Calculated properties

Crystal; Space group; System; Method; Remark; Result; lab value
WMoN2; Pmm2; -0.75% uniaxial strain along [010]; r2SCAN; -; "maximum first-shell W–neighbour separation r_max 2.188 Å; average transverse strain 0.235 %"; -
A15 Mo3Ga; -; -; SCAN; -; computed band-gap energy 0.00 eV; band gap = 0 eV (a metal, no gap)
SnPb3S4; Pm; -; rev-vdW-DF2; -; mean distance d_avg of the 3 nearest atoms from the Pb site 2.952 Å; -
ReO3-type WO3; -; (001) plane strained biaxially by +0.8%; r2SCAN; without LO-TO splitting; top zone-centre optical mode 584 cm^-1; -
Hf4NbN5; I4/mmm; -; PET-MAD-S 1.6 (machine-learned potential); -; ΔHf -1.77 eV atom⁻¹; -
ordered GaTe0.5Se0.5; R3m; -; PET-OMat-S+D3(BJ) (machine-learned potential); -; "G_VRH 18.04 GPa; Young's modulus (Voigt–Reuss–Hill average) 44.50 GPa; elastic stiffness c11 79.03 GPa; elastic stiffness c12 21.39 GPa; elastic stiffness c13 11.19 GPa; elastic stiffness c33 32.20 GPa"; -
ordered W0.5Mo0.5; Pmm2; uniaxial strain ∥ [010]: +2.4%, transverse dimensions constant; PET-OMAD-S (machine-learned potential); -; "strain energy per atom 11.07 meV per atom; uniaxial stress (tension positive) 9.305 GPa"; -
ordered ZnS0.75Se0.25; P3m1; -; PET-OMat-S (machine-learned potential); -; volume per atom 21.0 Å3/atom; -
BaMn2Bi2; I4/mmm; on the lattice of BaMn2Sb2; PBE; -; "electronic DOS in a window of about ±0.2 eV centered on the Fermi energy 0.855 states/eV per atom; spin polarization near the Fermi level -47.38 %; largest atomic spin magnetic moment 3.329 Bohr magnetons"; unstrained BaMn2Bi2 (ThCr2Si2-type, I4/mmm): ordered moment = 3.83 μB (single crystal, for Mn, 4 K, single-crystal neutron diffraction)
WVO4; Cmmm; spin polarisation off; vdW-DF2; -; volume per atom 11.2 Å3/atom; -
Ba2Hf2Bi3Br3; P-6m2; -; LDA; doubtful: it includes the strain energy of another functional's geometry; ΔHf -1.05 eV atom⁻¹; -
anti-NiAs-type NbN; -; +2% axial strain in the [0001] direction; PBEsol; -; volume per atom 10.5 Å3/atom; unstrained NbN (P63/mmc): volume = 10.55 Å³/atom (diffraction)
ordered ScIn0.5Ga0.5O3; R3; -1.5% axial strain in the [1-100] direction; PBEsol; without LO-TO splitting; top zone-centre optical mode 640 cm^-1; -
V8Mn2O15F5; Amm2; -; r2SCAN; -; net magnetization 0.63 μB/atom; -
Ni4AgAuSn2; R3m; -; WC; -; electronic DOS in a window of about ±0.2 eV centered on the Fermi energy 0.580 states/eV per atom; -
RuCo3; R-3m; -; rSCAN; -; net magnetization 1.54 μB/atom; -
TaW2Ge3Si3; I4mm; -; optB88-vdW; -; electronic DOS in a window of about ±0.2 eV centered on the Fermi energy 0.257 states/eV per atom; -
Zn2GeP2Br2; C2; in the Zn2GeP2I2 lattice; HSE06@PBE; -; computed Eg (direct) 1.776 eV; -
Pb3ZrSn2O9; Pmm2; (001) plane strained biaxially by +0.5%; r2SCAN; -; computed Eg (direct) 2.718 eV; -
ordered MoS1.25Se0.75; P3m1; -; r²SCAN+D3(BJ); -; lowest optical phonon frequency at Γ (imaginary shown as negative) 18.92 cm^-1; -
α-Ga; -; (100) plane strained biaxially by +1%; WC; -; average Fermi velocity 7.884 10⁵ m/s; -
CoNiAl2; P4/mmm; -; SevenNet-0 (machine-learned potential); -; volume per atom 11.9 Å3/atom; -
SnS2; P42/nmc; -; PBE+D3(BJ); doubtful; "average ε∞ 7.141; isotropically averaged refractive index n(λ → ∞) 2.672"; "SnS2 (CdI2 type, P-3m1): refractive index = 2.72 (single crystal, at 2100 nm, in the basal plane, 300 K, reflectivity); SnS2 (P-3m1): electronic permittivity = 7.6 (in the basal plane)"
NbW3Se8; P-6m2; +3% biaxial strain in the (0001) plane; rVV10; -; volume per atom 22.8 Å3/atom; -